Simulation summary

PdTi [P4/mmm] by r2SCAN -> atomic volume 15.7 Å³ per atom; vs lab value: PdTi (Pm-3m): volume 16.08 Å³/atom (diffraction)
Ga2SiSe [Cm] by r2SCAN -> atomic volume 23.2 Å³ per atom
Ag2Ge4O9 [Pca21] by WC (remark: doubtful: it includes the strain energy of another functional's geometry) -> ΔH_f -1.17 eV per atom
SiGe7 [P-4m2] by MACE-MPA-0 (machine-learned potential) -> atomic volume 22.9 Å³ per atom
PdSrP6 [C2/m] by r2SCAN -> ΔH_f -0.47 eV per atom
Ca3GeO5 [I4/mcm] by PBEsol (remark: without LO-TO splitting) -> highest optical phonon frequency at Γ 825 cm-1
IrMo3Ta4 [Pmmm], +0.8% biaxial strain in the (001) plane by r2SCAN -> N(E) within ~0.2 eV of E_F 0.546 states/eV per atom, ΔE vs. the undeformed cell 2.507 meV per atom, average in-plane stress (tensile positive) 2.983 GPa
CoUSb [F-43m] by MACE-MPA-0 (machine-learned potential) -> bulk modulus K 118 GPa